Computed values

At the r2SCAN+rVV10 level, MoTe4Br (P-1) shows a mass density of 6.22 g/cm3, an energy above the lowest-energy combination of other phases of -12 meV/atom and a cohesive energy of the solid of 3.20 eV per atom.
Experimentally, AgScO2 (R-3m) has an optical gap of 3.8 eV (powder, diffuse reflectance). According to HSE06 hybrid DFT, delafossite AgScO2 (R-3m) has a HSE06 band gap of 3.51 eV.
At the r2SCAN meta-GGA level, Li2MgTiO4 (I-4m2) shows a mass density of 3.50 g/cm3 and an energy above the lowest-energy combination of other phases of 23 meV/atom.
At the r2SCAN+rVV10 level, Ag2ZnCl4 (I-42m) shows an εs of 6.9.